Computed values

formula  symmetry  system  functional  result  lab value
monoclinic Ga<sub>2</sub>S<sub>3</sub>  Cc  -  GGA-PBEsol  lattice constant a 11.10 Å; lattice constant b 6.380 Å; lattice constant c 6.997 Å; density 3.686 g/cm³; mean distance to the nearest neighbour 2.246 Å; β of the conventional cell 121.0 °  a = 11.117, b = 6.404, c = 7.03 Å (powder, X-ray diffraction, on the paper's own axes), density = 3.7 g/cm³ (monoclinic, 298 K)
rock-salt YSe  Fm-3m  at 2 GPa  GGA-PBEsol  calculated band gap 0.00 eV  YSe (Fm-3m) at ambient pressure: band gap = 0 eV (a metal, no gap)
SnO2  P42/nmc  -  r²SCAN  calculated smallest direct gap 1.831 eV  SnO2 (rutile, P42/mnm): band gap = 3.59 eV (direct forbidden)
BP  P-6m2  -  GFN1-xTB (tight binding)  volume 11.0 Å³/atom  BP (F-43m): volume = 11.68 Å³/atom (diffraction)
Na<sub>2</sub>HCl  R-3m  +3% (0001) biaxial strain, out-of-plane dimension fixed  GGA-PBEsol  mean distance to the nearest neighbour 2.647 Å; shortest distance from H to its first shell of neighbours 2.602 Å; longest distance from H to its first shell of neighbours 2.602 Å  -
Co<sub>3</sub>Ti<sub>3</sub>SiGe<sub>2</sub>  P-62c  -  GGA-PBEsol  calculated band gap 0.00 eV  -
Pb<sub>3</sub>S<sub>2</sub>Se  I4/mmm  -  GGA-PBEsol  bulk modulus 57 GPa  -
AgAu<sub>3</sub>  Pmmn  -  GGA-PBEsol  density of states within about 0.2 eV of the Fermi level 0.340 states/eV per atom  -